Computed values

CN2Nb2Ta [#12], at 4 GPa
functional: DFT (PBEsol)
D(E) averaged from about 0.4 eV below to about 0.4 eV above E_F: 0.409 states/eV per atom

GeNi3PdSi [#51], at 6 GPa
functional: WC
D(E) averaged from about 0.4 eV below to about 0.4 eV above E_F: 0.557 states/eV per atom

B4Rh5 [#194], -1% uniaxial strain along [11-20]
functional: DFT (PBEsol)
remark: doubtful
D(E) averaged from about 0.4 eV below to about 0.4 eV above E_F: 0.323 states/eV per atom

Cd2Cu2HgMgO6 [#8]
functional: r2SCAN meta-GGA
D(E) averaged from about 0.4 eV below to about 0.4 eV above E_F: 0.227 states/eV per atom
near-E_F spin polarization: -73.70 %
maximum site-projected spin moment: 0.642 μB

Bi3In5 [#140], +1.5% uniaxial strain along [110]
functional: r2SCAN meta-GGA
D(E) averaged from about 0.4 eV below to about 0.4 eV above E_F: 0.477 states/eV per atom
E_strained − E_unstrained: 0.383 meV per atom
axial stress under uniaxial loading (tensile positive): 0.235 GPa

Ir3Ge7-type Mo3Sb7, at 4 GPa
functional: WC
remark: doubtful
D(E) averaged from about 0.4 eV below to about 0.4 eV above E_F: 0.713 states/eV per atom

MoN2Ti [#12], +1.6% biaxial strain in the (100) plane
functional: DFT (PBEsol)
D(E) averaged from about 0.4 eV below to about 0.4 eV above E_F: 0.354 states/eV per atom
E_strained − E_unstrained: 10.48 meV per atom
avg. in-plane stress (+ = tension): 10.85 GPa

TaMo3S8 [P-6m2], +4.5% biaxial strain in the (0001) plane
functional: DFT (PBEsol)
D(E) averaged from about 0.4 eV below to about 0.4 eV above E_F: 0.201 states/eV per atom

S10Sn4Ta [#164], -0.8% uniaxial strain along [1-100]
functional: rVV10
D(E) averaged from about 0.4 eV below to about 0.4 eV above E_F: 0.172 states/eV per atom
E_strained − E_unstrained: 0.501 meV per atom
axial stress under uniaxial loading (tensile positive): -0.898 GPa

Ga2NP [#156]
functional: r2SCAN meta-GGA
D(E) averaged from about 0.4 eV below to about 0.4 eV above E_F: 0.170 states/eV per atom

MoS8TiW2 [#156], -1.5% uniaxial strain along [11-20]
functional: revTPSS
remark: doubtful: the average over energy may be far from the value at the Fermi level itself, and can even change the other way
D(E) averaged from about 0.4 eV below to about 0.4 eV above E_F: 0.132 states/eV per atom

HfN3Nb2 [#123], at 4.5 GPa
functional: DFT (PBEsol)
D(E) averaged from about 0.4 eV below to about 0.4 eV above E_F: 0.427 states/eV per atom

HFeS2 [Cmcm]
functional: DFT (PBEsol)
remark: doubtful
D(E) averaged from about 0.4 eV below to about 0.4 eV above E_F: 0.657 states/eV per atom

Mo2TiVO8 [Pmmm]
functional: DFT (PBE)
remark: doubtful: the cells may be in different spin or electronic states, so their differences needn't come from the stated change
D(E) averaged from about 0.4 eV below to about 0.4 eV above E_F: 0.524 states/eV per atom

Cu6S5Se [#8]
functional: AM05
D(E) averaged from about 0.4 eV below to about 0.4 eV above E_F: 0.357 states/eV per atom

Be12Zr [I4/mmm]
functional: LAK
D(E) averaged from about 0.4 eV below to about 0.4 eV above E_F: 0.175 states/eV per atom

AgAl6Co3Ir2 [#164]
functional: SCAN
D(E) averaged from about 0.4 eV below to about 0.4 eV above E_F: 0.423 states/eV per atom

NbVO4 [I41md], -4.5% uniaxial strain along [001]
functional: DFT (PBE)
D(E) averaged from about 0.4 eV below to about 0.4 eV above E_F: 0.391 states/eV per atom
near-E_F spin polarization: 50.23 %
maximum site-projected spin moment: 1.450 μB

PbPdSr4 [#31], -3.6% uniaxial strain along [010]
functional: DFT (PBE)
D(E) averaged from about 0.4 eV below to about 0.4 eV above E_F: 0.598 states/eV per atom
E_strained − E_unstrained: 3.711 meV per atom
axial stress under uniaxial loading (tensile positive): -0.876 GPa

S7SeSn3V [#156], +2% biaxial strain in the (0001) plane, other dimensions held
functional: rev-vdW-DF2
D(E) averaged from about 0.4 eV below to about 0.4 eV above E_F: 0.319 states/eV per atom
near-E_F spin polarization: 70.43 %
maximum site-projected spin moment: 1.324 μB
E_strained − E_unstrained: 7.081 meV per atom
avg. in-plane stress (+ = tension): 2.476 GPa

Au3Fe3O8 [#155], -3% biaxial strain in the (0001) plane, other dimensions held
functional: DFT (PBE)
D(E) averaged from about 0.4 eV below to about 0.4 eV above E_F: 0.541 states/eV per atom
near-E_F spin polarization: -66.86 %
maximum site-projected spin moment: 2.300 μB
avg. in-plane stress (+ = tension): -10.73 GPa

CoNiSi2W8 [#89], -4.5% biaxial strain in the (001) plane
functional: DFT (PBEsol)
D(E) averaged from about 0.4 eV below to about 0.4 eV above E_F: 0.595 states/eV per atom
E_strained − E_unstrained: 114.8 meV per atom
avg. in-plane stress (+ = tension): -29.74 GPa

NiCu [Pmmn]
functional: DFT (PBEsol)
remark: doubtful
D(E) averaged from about 0.4 eV below to about 0.4 eV above E_F: 0.973 states/eV per atom
near-E_F spin polarization: -25.59 %

C14 Laves phase Fe2Ti [#194], -0.8% biaxial strain in the (0001) plane
functional: RPBE
remark: doubtful
D(E) averaged from about 0.4 eV below to about 0.4 eV above E_F: 1.053 states/eV per atom
near-E_F spin polarization: -10.00 %
maximum site-projected spin moment: 1.885 μB
E_strained − E_unstrained: 1.758 meV per atom
avg. in-plane stress (+ = tension): -2.399 GPa
lab value: Fe2Ti (P63/mmc): ordered moment 1.4 μB (for Fe, the largest, on the 6h site, at 4 K)

Hf2N3O4Sc3 [#71], on the lattice of Sc3Ti2N3O4
functional: DFT (PBEsol)
D(E) averaged from about 0.4 eV below to about 0.4 eV above E_F: 0.114 states/eV per atom

GaN2W [#194]
functional: WC
D(E) averaged from about 0.4 eV below to about 0.4 eV above E_F: 0.351 states/eV per atom

Ir3AgCu4Al8 [Cm], +0.5% biaxial strain in the (100) plane
functional: DFT (PBE)
D(E) averaged from about 0.4 eV below to about 0.4 eV above E_F: 0.314 states/eV per atom
E_strained − E_unstrained: 0.563 meV per atom
avg. in-plane stress (+ = tension): 1.200 GPa

PbSi5C5Sn [Cm], on the lattice of GeSi5C5Sn
functional: DFT (PBEsol)
remark: doubtful
D(E) averaged from about 0.4 eV below to about 0.4 eV above E_F: 0.167 states/eV per atom

AlN3P2 [#12], +1% biaxial strain in the (001) plane, other dimensions held
functional: rev-vdW-DF2
D(E) averaged from about 0.4 eV below to about 0.4 eV above E_F: 0.150 states/eV per atom
E_strained − E_unstrained: 0.860 meV per atom
avg. in-plane stress (+ = tension): 1.503 GPa

NiSe2 [#205]
functional: DFT (PBEsol)
D(E) averaged from about 0.4 eV below to about 0.4 eV above E_F: 0.572 states/eV per atom

WS2 [P21/c], -3% uniaxial strain along [001], other dimensions held
functional: DFT (PBEsol)
D(E) averaged from about 0.4 eV below to about 0.4 eV above E_F: 0.232 states/eV per atom
E_strained − E_unstrained: 10.04 meV per atom
axial stress under uniaxial loading (tensile positive): -6.641 GPa

MoReS4 [#164], at 1 GPa
functional: PBE+D3(BJ)
D(E) averaged from about 0.4 eV below to about 0.4 eV above E_F: 0.445 states/eV per atom